Simulation summary

Calculations on TiMoRu3Co3 [P4mm] (at 2 GPa) with r2SCAN yield a calculated bandgap of 0.00 eV.

With PBE, we obtain for a two-dimensional (2D) nanosheet of GaSSeTl a calculated bandgap of 0.49 eV.

With PBE, we obtain for orthorhombic BiO7Ti8 [Cmmm] (under biaxial strain of +2.4% in the (001) plane) a length of lattice vector a of 8.041 Å, a length of lattice vector b of 17.33 Å, a unit-cell parameter c of 2.982 Å, a density of 5.627 g/cc, an average distance from each atom to its closest neighbor of 2.091 Å and a shortest center-to-vertex distance in the Ti coordination polyhedron of 2.005 Å.

Calculations on rhombohedral Al2AsGa2Sb3 [R3m] (-1.5% axial strain in the [0001] direction) with LDA yield a reciprocal of the direction-averaged inverse hole effective mass of 0.113 m0, a strain energy of 2.030 meV atom⁻¹ and a uniaxial normal stress (compression negative) of -1.632 GPa.

With PBE, we obtain for orthorhombic HInO2 [Pmn21] (P = 10 GPa) a volume per atom of 9.6 Å3/atom. In the lab, HInO2 (Pmn21) at ambient pressure shows a volume of 9.80 Å³/atom (diffraction).

Calculations on monoclinic Nb2S8TiV [Cm] (under biaxial strain of +2% in the (001) plane) with HSE06 yield a net magnetization of 0.17 μ_B/atom.

With PBEsol, we obtain for CdAl2Se4 [Fd-3m] a reciprocal of the direction-averaged inverse hole effective mass of 0.528 m0.

With HSE06@PBE, we obtain for cubic pyrochlore Ca2O7Ta2 a calculated bandgap of 4.32 eV.

With MACE-MPA-0 (machine-learned potential), we obtain for SiGe [Pmma] (-2.4% biaxial strain in the (100) plane) (remark: without LO-TO splitting) an ω_max(Γ) of 435 cm^-1. When Si0.5Ge0.5 (diamond-type random alloy, Fd-3m) is measured, the highest zone-centre phonon is 490 cm⁻¹ (film, 300 K, Raman scattering).

Calculations on trigonal Al2GaP3 [P3m1] (at the lattice parameters of InAl2P3) with PBEsol yield a calculated bandgap of 1.57 eV.

Calculations on hexagonal KLiTe2 [P63/mmc] with PBEsol yield a volume per atom of 34.0 Å3/atom.

With HSE06@PBE, we obtain for Hf3Si3N8 [Imm2] (at 8 GPa) a calculated lowest direct bandgap of 3.452 eV.

Calculations on Fe3CoPt4Ni4 [Pmm2] (-1% uniaxial strain along [100]) with PET-OMat-S (machine-learned potential) yield a volume per atom of 12.8 Å3/atom.

Calculations on TiAsCl [P3m1] (+1% biaxial strain in the (0001) plane) with PBE+D3(BJ) yield a volume per atom of 20.7 Å3/atom.

Calculations on orthorhombic BaO6PbTi2 [Pmm2] (-1% axial strain in the [001] direction) with r2SCAN (remark: doubtful) yield a m_e* of 0.72 m0.

Calculations on hexagonal CoGeV [P63/mmc] (at the lattice parameters of MnCoGe) with PBE yield a net magnetization of 0.00 μ_B/atom.

Calculations on rhombohedral As2MgSn [R3m] (+1.5% axial strain in the [0001] direction) with PBE yield a volume per atom of 28.9 Å3/atom.

With PBEsol, we obtain for Ti3WSi4 [Pmmm] a density of 6.437 g/cc, an average distance from each atom to its closest neighbor of 2.557 Å, a length of lattice vector a of 3.485 Å, a length of lattice vector b of 4.337 Å, a unit-cell parameter c of 7.506 Å and a mean distance d_avg of the 12 nearest atoms from the W site of 2.739 Å.

With GW (G0W0 from PBEsol), we obtain for trigonal SSeSn [P-3m1] (-2.4% (0001) biaxial strain, out-of-plane dimension fixed) a calculated bandgap of 1.14 eV. As measured, SSeSn (alloy, P-3m1) has a band gap of 1.59 eV (nanostructure, diffuse reflectance).

With SevenNet-0 (machine-learned potential), we obtain for L12 LuPd3 an E_f of -0.94 eV atom⁻¹.

Calculations on tetragonal CdHgS2 [P-4m2] with r2SCAN yield a calculated lowest direct bandgap of 0.607 eV.

With vdW-DF-cx, we obtain for rhombohedral HgMgS2 [R3m] a volume per atom of 24.6 Å3/atom.

With PBE, we obtain for ZnTe [F-43m] (-4.5% uniaxial strain along [110], other dimensions held) a strain energy of 15.65 meV atom⁻¹ and a uniaxial normal stress (compression negative) of -3.925 GPa.

With LDA, we obtain for zinc blende AlP [F-43m] a volume per atom of 20.2 Å3/atom.

With r2SCAN, we obtain for CsCl-type LaHg [Pm-3m] (+3% biaxial strain in the (001) plane, other dimensions held) a D(E) averaged from about 0.2 eV below to about 0.2 eV above E_F of 1.462 states/eV per atom, a Fermi-surface average of v_F of 2.847 10⁵ m/s, a strain energy of 18.20 meV atom⁻¹ and an avg. in-plane stress (+ = tension) of 3.117 GPa.

Calculations on a sheet of TiSnTaS6 with r2SCAN yield a D(E) averaged from about 0.2 eV below to about 0.2 eV above E_F of 0.196 states/eV per atom.

With LDA, we obtain for ZrTiSiGe [Pmm2] a D(E) averaged from about 0.2 eV below to about 0.2 eV above E_F of 0.404 states/eV per atom.

Calculations on orthorhombic Co3Cu3La2 [Pmmm] with PET-OMat-S (machine-learned potential) yield a compression modulus of 88 GPa.

With PBEsol, we obtain for tetragonal CaCuO4Sn [I4mm] (P = 6 GPa) a calculated bandgap of 0.00 eV.

Calculations on rhombohedral AgAl2Cu4Ni [R3m] (-0.8% axial strain in the [11-20] direction) with PET-OMat-S (machine-learned potential) yield a strain energy of 0.102 meV atom⁻¹ and a uniaxial normal stress (compression negative) of -0.279 GPa.

Calculations on Pb2SeTe [R-3m] (at 2 GPa) with PBE0@PBE yield a calculated lowest direct bandgap of 1.199 eV. As measured, PbSe0.5Te0.5 (alloy, Fm-3m) at ambient pressure has a band gap of 0.3 eV (300 K, optical gap).

Calculations on trigonal AlGa3N3P [P3m1] (under biaxial strain of +0.75% in the (0001) plane) with r2SCAN+D3(BJ) yield a D(E) averaged from about 0.2 eV below to about 0.2 eV above E_F of 0.054 states/eV per atom.